We ran r2SCAN+rVV10 on K$_{2}$NaZn$_{4}$InF$_{12}$ (Imm2, no. 44) and found that its volume is 12.9 Å³/atom.
When GeS (P63mc) is calculated with HSE06+D3, the volume is 26.2 Å³/atom. In experiments on GeS (Pnma), the volume is 20.48 Å³/atom (diffraction).